[DFT-PBEsol] Li2ScInO4 (I-4m2), (100) surface, 6.4 Å film: ionization potential = 5.32 eV
[hybrid DFT (HSE06)] Sb4S3Te3 (C2/m), (010) surface, 8.1 Å film: ionization potential = 5.21 eV
[PBE+D3(BJ)] GeAsSe (Pnna), sheet, 1 layer: ionization potential = 5.64 eV
[optB88-vdW] wurtzite AlP (P63mc), (10-10) surface, 6.7 Å film: ionization potential = 5.97 eV
[HSE06@PBE] GaAl3N4 (P3m1), (11-20) surface, 7.8 Å film: ionization potential = 6.55 eV
[hybrid DFT (HSE06)] P, Si_{P} in a sheet, substituted fraction x = 1/32: ionization potential = 6.19 eV
[DFT (r2SCAN)] AlInO3 (10-10) surface (P63/mmc), 11.4 Å thin film: ionization potential = 5.71 eV
[DFT-PBE] Li4Cl3Br (R-3m), (11-20) surface, 5.6 Å film: ionization potential = 6.15 eV
[DFT-PBEsol] Li4CaMgSi2 (11-20) surface (R3m), 11.2 Å thin film: ionization potential = 3.64 eV
[PBE0@PBE] wurtzite GaN (10-10) surface, 5.5 Å thin film: ionization potential = 6.98 eV [measured: GaN (P63mc): ionisation energy 7.5 eV (p-type; sum of electron affinity and band gap)]
[DFT-PBEsol] α-V2O5 (Pmmn), (010) surface, 17.3 Å film: ionization potential = 6.59 eV
[DFT-PBEsol] InGaP2 (11-20) surface (P3m1), 4.0 Å thin film: ionization potential = 5.71 eV
[DFT (r2SCAN)] InGaSe2 (P3m1), two-dimensional structure, 1-layer slab (remark: doubtful): ionization potential = 6.13 eV
[hybrid DFT (HSE06)] Sn2GeSe6 (R-3), sheet, 3 layers: ionization potential = 6.30 eV
[DFT-PBEsol] orthorhombic tridymite (SiO2) (C2221), (1 1 0) face, 8.7 Å thin film: ionization potential = 8.27 eV [measured: SiO2 (amorphous): ionisation energy 9.4 eV]
[revPBE+D3(BJ)] Ga3Te2S, sheet: ionization potential = 5.40 eV
[DFT-PBE] Zn2SnO4 (0 1 0) surface (Pbam), 14.6 Å thin film: ionization potential = 6.20 eV [measured: Zn2SnO4 (Fd-3m): ionisation energy 7.94 eV]
[PBEsol+D3(BJ)] CdI2-type SnSe2, two-dimensional structure, 3 layers thick: ionization potential = 5.93 eV
[HSE06@PBE] Ga2AlP2As (1 0 0) surface (I-4m2), 3.9 Å thin film: ionization potential = 5.89 eV
[rSCAN] Ge2Sb2Se5 (P-3m1), sheet, 1 layer: ionization potential = 5.34 eV
[WC] CdSiN2 (11-20) surface (R3m), 6.3 Å thin film: ionization potential = 5.18 eV
[DFT (LDA)] TlVC2 (R3m), (11-20) surface, 3.5 Å film: ionization potential = 4.11 eV
[DFT-PBEsol] cubic ZnTe (1 1 0) surface, 6.6 Å thin film: ionization potential = 5.29 eV [measured: ionisation energy 5.75 eV ((110) face)]
[DFT (LDA)] In2Al3As5 (1 0 0) surface (Imm2), 6.2 Å thin film: ionization potential = 5.29 eV